rocksalt titanium(III) nitride / r2SCAN meta-GGA / elastic constant C33: 621 GPa / elastic constant C44: 179 GPa / elastic constant C66: 179 GPa [expt.: C44 163 GPa (cubic)]
cattierite (cobalt disulphide) / BEEF-vdW / elastic constant C33: 181 GPa / elastic constant C44: 68.5 GPa / elastic constant C66: 68.5 GPa
C15 ZrFe₂ in Fd-3m, No. 227 / r²SCAN+D3 / elastic constant C33: 238 GPa / elastic constant C44: 97.8 GPa / elastic constant C66: 97.8 GPa
scheelite-type CaMoO4 in I41/a / r²SCAN0 / elastic constant C33: 138 GPa / elastic constant C44: 39.2 GPa / elastic constant C66: 49.2 GPa [expt.: C33 128.2 GPa (tetragonal, single crystal, 298 K), C44 36.9 GPa (tetragonal 4/m, single crystal), C66 46.1 GPa (single crystal, 293 K)]
Cr (elemental chromium) in Im-3m, No. 229 / rev-vdW-DF2 / elastic constant C33: 477 GPa / elastic constant C44: 98.6 GPa / elastic constant C66: 98.6 GPa [expt.: C44 100.8 GPa (single crystal, 300 K)]
hcp osmium / vdW-DF-cx / elastic constant C33: 880 GPa / elastic constant C44: 270 GPa / elastic constant C66: 272 GPa [expt.: C33 819.9 GPa (single crystal, 300 K), C44 259.2 GPa (single crystal, 300 K), C66 268 GPa (single crystal)]
LuNi₂B₂C (lutetium nickel borocarbide) in I4/mmm, No. 139 / rVV10 / elastic constant C33: 301 GPa / elastic constant C44: 53.9 GPa / elastic constant C66: 135 GPa [expt.: C33 306.8 GPa (77 K, ultrasonic phase method), C44 59.7 GPa (77 K, ultrasonic phase method), C66 157.1 GPa (77 K, ultrasonic phase method)]
calcite-type magnesium carbonate / LAK / elastic constant C33: 169 GPa / elastic constant C44: 60.6 GPa / elastic constant C66: 99.2 GPa [expt.: C33 153.7 GPa (Brillouin spectroscopy), C44 54.8 GPa (magnesite, 298 K), C66 93 GPa (Brillouin scattering)]
cubic potassium zinc trifluoride / revTPSS / elastic constant C33: 135 GPa / elastic constant C44: 32.9 GPa / elastic constant C66: 32.9 GPa [expt.: C44 38.1 GPa]
A-lanthanum sesquioxide / rVV10 / elastic constant C33: 132 GPa / elastic constant C44: 60.2 GPa / elastic constant C66: 40.0 GPa
AlB2-type scandium diboride in P6/mmm, No. 191 / r²SCANh / elastic constant C33: 410 GPa / elastic constant C44: 193 GPa / elastic constant C66: 239 GPa
niobium tin carbide MAX phase / SCAN / elastic constant C33: 264 GPa / elastic constant C44: 112 GPa / elastic constant C66: 79.3 GPa
PrAlO₃ (praseodymium orthoaluminate) in R-3c, No. 167 / HSEsol / elastic constant C33: 447 GPa / elastic constant C44: 135 GPa / elastic constant C66: 116 GPa
hauerite (manganese disulphide) / RPBE / elastic constant C33: 90.1 GPa / elastic constant C44: 32.6 GPa / elastic constant C66: 32.6 GPa
chalcopyrite-type zinc germanium diphosphide / revTPSS / elastic constant C33: 124 GPa / elastic constant C44: 63.4 GPa / elastic constant C66: 62.4 GPa
Mg₂Pb (dimagnesium plumbide) in Fm-3m, No. 225 / PBE+D3 / elastic constant C33: 68.2 GPa / elastic constant C44: 29.4 GPa / elastic constant C66: 29.4 GPa [expt.: C44 30.9 GPa]
YBCO (Ba2YCu3O7) / r²SCAN+U / elastic constant C33: 163 GPa / elastic constant C44: 54.6 GPa / elastic constant C66: 95.1 GPa
YAlO3 in Pnma / HSEsol / elastic constant C33: 401 GPa / elastic constant C44: 151 GPa / elastic constant C66: 176 GPa
rocksalt caesium fluoride in Fm-3m, No. 225 / HSEsol / elastic constant C33: 50.4 GPa / elastic constant C44: 7.9 GPa / elastic constant C66: 7.9 GPa [expt.: C44 7.03 GPa (NaCl structure)]
gadolinium orthoaluminate perovskite / BLYP / elastic constant C33: 340 GPa / elastic constant C44: 126 GPa / elastic constant C66: 142 GPa
bütschliite K₂Ca(CO₃)₂ / optB86b-vdW / elastic constant C33: 53.8 GPa / elastic constant C44: 12.2 GPa / elastic constant C66: 42.8 GPa
beta-lithium metagallate / BEEF-vdW / elastic constant C33: 160 GPa / elastic constant C44: 50.1 GPa / elastic constant C66: 52.4 GPa
δ′-LiAl₃ / RPBE / elastic constant C33: 126 GPa / elastic constant C44: 37.7 GPa / elastic constant C66: 37.7 GPa
CsSCN (caesium thiocyanate) in Pnma, No. 62 / r²SCANh / elastic constant C33: 27.7 GPa / elastic constant C44: 2.4 GPa / elastic constant C66: 3.3 GPa
cubic perovskite potassium trifluoromanganate / MS2 / elastic constant C33: 123 GPa / elastic constant C44: 24.1 GPa / elastic constant C66: 24.1 GPa [expt.: C44 27.27 GPa (perovskite, 293 K, sound velocity)]
WB4 in P63/mmc / PBE0 / elastic constant C33: 1058 GPa / elastic constant C44: 175 GPa / elastic constant C66: 226 GPa
franklinite (zinc iron oxide) / BLYP / elastic constant C33: 195 GPa / elastic constant C44: 76.5 GPa / elastic constant C66: 76.5 GPa [expt.: C44 75.9 GPa (single crystal, 0 K, ultrasound velocity)]
CoSb3 in Im-3 / GGA-PBEsol / elastic constant C33: 205 GPa / elastic constant C44: 53.6 GPa / elastic constant C66: 53.6 GPa
cubic scandium sesquioxide / HSE06 hybrid DFT / elastic constant C33: 292 GPa / elastic constant C44: 94.7 GPa / elastic constant C66: 94.7 GPa
AlB2-type zirconium boride in P6/mmm, No. 191 / vdW-DF-cx / elastic constant C33: 440 GPa / elastic constant C44: 260 GPa / elastic constant C66: 256 GPa [expt.: C33 436 GPa (hexagonal), C44 247.5 GPa (single crystal, 300 K), C66 255.4 GPa (single crystal, 300 K, rectangular parallelepiped resonance)]
orthorhombic LaGaO3 in Pnma / HSE06 hybrid DFT / elastic constant C33: 330 GPa / elastic constant C44: 104 GPa / elastic constant C66: 107 GPa
BaZnF₄ (barium zinc fluoride) in Cmc2₁, No. 36 / r²SCANh / elastic constant C33: 87.1 GPa / elastic constant C44: 20.8 GPa / elastic constant C66: 30.1 GPa